When tetragonal GeHfTi3 (I4/mmm, no. 139) is calculated with PBE, the average volume per atom is 17.7 Å³ per atom. When tetragonal BiIn5Sb4 (I-4, no. 82) is calculated with r2SCAN+rVV10, the average volume per atom is 35.3 Å³ per atom. When tetragonal Ge2LaRh2 (P4/nmm, no. 129) is calculated with r²SCAN, the average volume per atom is 18.6 Å³ per atom. We ran r²SCAN on triclinic CoFLiO4P (P-1, no. 2) and found that its average volume per atom is 9.6 Å³ per atom. In the lab, PbMgF6 (R-3) shows a volume of 13.88 Å³/atom (diffraction). We ran r2SCAN+rVV10 on PbMgF6 (R3) and found that its average volume per atom is 14.5 Å³ per atom. When monoclinic Cr3PbSe6Tl (C2, no. 5) is calculated with r²SCAN, the average volume per atom is 24.1 Å³ per atom. We ran r²SCAN on tetragonal BaNi2Sb4 (I4/mmm, no. 139) and found that its average volume per atom is 27.7 Å³ per atom. We ran PBE on trigonal Li2N2Sn (P-3m1, no. 164) and found that its average volume per atom is 10.3 Å³ per atom. When orthorhombic Fe4Ga6Mn2Sc (Immm, no. 71) is calculated with r²SCAN, the average volume per atom is 14.1 Å³ per atom. When rhombohedral F12Mn5 (R-3, no. 148) is calculated with r2SCAN+U, the average volume per atom is 13.1 Å³ per atom. When trigonal C6Mn2N6Pt3 (P-31m, no. 162) is calculated with r²SCAN, the average volume per atom is 14.3 Å³ per atom. We ran r²SCAN on rhombohedral O6ReSr2Tc (R-3, no. 148) and found that its average volume per atom is 12.4 Å³ per atom. We ran r2SCAN+rVV10 on monoclinic F8SnTi (Pc, no. 7) and found that its average volume per atom is 12.8 Å³ per atom. When cubic Mn4S8V (F-43m, no. 216) is calculated with r²SCAN, the average volume per atom is 18.9 Å³ per atom. We ran PBE on orthorhombic F7Pb2Sb (Cmcm, no. 63) and found that its average volume per atom is 17.2 Å³ per atom. We ran PBE on triclinic Mn3S16 (P1, no. 1) and found that its average volume per atom is 27.7 Å³ per atom. As measured, CuFeO2 (P63/mmc) has a volume of 11.42 Å³/atom (diffraction). We ran PBE on 2H-CuFeO2 and found that its average volume per atom is 11.6 Å³ per atom. When orthorhombic BBeCo (Fdd2, no. 43) is calculated with r²SCAN, the average volume per atom is 7.4 Å³ per atom. We ran r²SCAN on tetragonal FeIrMn4 (P4/mmm, no. 123) and found that its average volume per atom is 13.5 Å³ per atom. Experiment gives CaCd2P2 (P-3m1) a volume of 22.28 Å³/atom (diffraction). We ran PBE on trigonal CaCd2P2 (P-3m1, no. 164) and found that its average volume per atom is 22.8 Å³ per atom. We ran r²SCAN on Re2Ru5B13 (P-6m2) and found that its average volume per atom is 9.0 Å³ per atom. When rhombohedral Na4Pt7Tl2 (R-3m, no. 166) (spin polarization neglected) is calculated with r²SCAN, the average volume per atom is 18.5 Å³ per atom. When Li2FeVO4 (C2221) is calculated with r²SCAN, the average volume per atom is 8.6 Å³ per atom. When BaO2Zn (P3121) is measured, the volume is 17.00 Å³/atom (diffraction). We ran r2SCAN+U on tetragonal BaO2Zn (I-42d, no. 122) (spin polarization neglected) and found that its average volume per atom is 15.7 Å³ per atom.